Q: What does phonons at Γ and the response to a field (r2SCAN+rVV10) give for MgPo [R-3m] (temperature: 900, bands: hse06, carriers: electrons, doping: 19)?
A: The ε_s (AMSET input) is 23.6 and the effective polar optical phonon energy is 27 meV.

Q: What does r2SCAN give for a (102) slab of cobalt nickel silicide CoNiSi4 [I41/amd] (without spin polarization)?
A: The surface energy γ is 1.75 J/m².

Task: estimate the r2SCANh result for the copper tungsten sulfide Cu2WS4 [P-42c].
Answer: calculated band-gap energy 2.16 eV
Measurements on Cu2WS4 (I-42m) find a band gap of 2.1 eV (powder, diffuse reflectance).

Task: estimate the Boltzmann equation in r2SCAN+U result for the tantalum vanadium oxide TaVO4 [I41md] (remark: without scattering by spins).
Answer: ratio of κ_ph along the most conductive direction to that along the least conductive (300 K, Boltzmann equation, r²SCAN+U) 1.05, r2SCAN+U BTE phonon thermal conductivity κ_ph in the direction of poorest heat conduction at room temperature 10.98 W/(m·K) and orientation-averaged phonon thermal conductivity at room temperature from r²SCAN+U Boltzmann transport calculations 11.34 W/(m·K)

Q: What does r2SCAN+U, with HSE06's ε∞ give for the nickel niobium oxide NiNb2O6 [P21/c]?
A: The static relative permittivity is 29.4.
Experimentally, NiNb2O6 (Pbcn) has a static permittivity of 21 (ceramic, at 6.5 GHz).

Task: estimate the r2SCAN result for a (011) slab of chromium ruthenium boride CrRuB4 [Pmma] (without spin polarization).
Answer: surface energy γ 2.94 J/m²

Task: estimate the r2SCAN+rVV10 result for the calcium oxide CaO2 [C2/c].
Answer: ρ 3.19 g/cm^3, energy above the lowest-energy combination of other phases 7 meV per atom and energy of cohesion 4.86 eV per atom
In the lab, CaO2 (I4/mmm) shows a density of 3.23 g/cm³.

Task: estimate the r2SCAN result for the nickel beryllium silicide Ni4BeSi [P4/mmm].
Answer: ρ 7.65 g/cm^3, energy above the lowest-energy combination of other phases 18 meV per atom, energy of cohesion 4.94 eV per atom and DOS at E_F 0.42 per eV per atom